Computed values

Ni₈Al (space group I4/mmm); GGA-PBEsol; volume: 10.6 Å³ per atom
Ag₂InSeS₂ (space group Cc); PET-OMAD-S (machine-learned potential); volume: 24.2 Å³ per atom
Cu₂GaScS₄ (space group I4̄); MACE-MPA-0 (machine-learned potential); volume: 20.3 Å³ per atom
Ca₂Li₂STeF₂ (space group P4mm); rev-vdW-DF2; volume: 17.6 Å³ per atom
ZrCuGe (space group P4/nmm); r²SCAN; volume: 16.3 Å³ per atom
Mg₂HfBiO₆ (space group R3), (0001)-plane biaxial strain: +1.2%; GGA-PBEsol; volume: 12.1 Å³ per atom
Ta₃W₃Ru₂ (space group Immm); GGA-PBEsol; volume: 15.8 Å³ per atom
Pd₈Ni₃Pt (space group P1), -1.6% uniaxial deformation along [100]; GGA-PBEsol; volume: 13.7 Å³ per atom
ordered In₀.₂Ga₀.₂Al₀.₆Sb (space group R3m), (0001)-plane biaxial strain: +1.5%; GGA-PBEsol; volume: 30.9 Å³ per atom
Ag₃CuRu₂ (space group Amm2), (001)-plane biaxial strain: -1.5%; CHGNet 0.3.0 (machine-learned potential); volume: 15.7 Å³ per atom
wurtzite GaAs, (112̄0)-plane biaxial strain: +3%; GGA-PBEsol; volume: 23.7 Å³ per atom; vs experimental value: unstrained GaAs (F-43m): volume = 22.59 Å³/atom (diffraction)
ordered Mg₀.₅Zn₀.₅GaAlO₄ (space group Imm2), (001)-plane biaxial strain: -1.5%; HSE; volume: 9.8 Å³ per atom
HgBeS₂ (space group R3m); r²SCAN; volume: 19.7 Å³ per atom
Al₃AuO₆ (space group P1̄); MACE-MPA-0 (machine-learned potential); volume: 10.5 Å³ per atom
Mo₃S₂Te₄ (space group P3m1), at 1.5 GPa; r2SCAN+D3(BJ); volume: 22.5 Å³ per atom
Ta₄VMn₅ (space group P4/mmm), (001)-plane biaxial strain: +2%; PET-OMat-S (machine-learned potential); volume: 14.3 Å³ per atom